At the EV93 level, a sheet of MoTe2 [P-6m2] (1 layer) shows a calculated E_g of 1.10 eV. Measurements on MoTe2 (P63/mmc) find an optical gap of 1.19 eV (film, 1 layer, 2 K, photoluminescence).
According to r²SCAN, cubic ordered IrRhZnAl₀.₂₅In₀.₇₅ [P4̄3m, no. 215] has a calculated E_g of 0.00 eV.
According to HSE06, Al4P3N [Pm-3m] has a calculated E_g of 0.00 eV.
At the r²SCAN level, the tetragonal BaMnRhP₂(100) surface [I4̄m2, no. 119] (film 5.9 angstroms in thickness) shows a calculated E_g of 0.00 eV.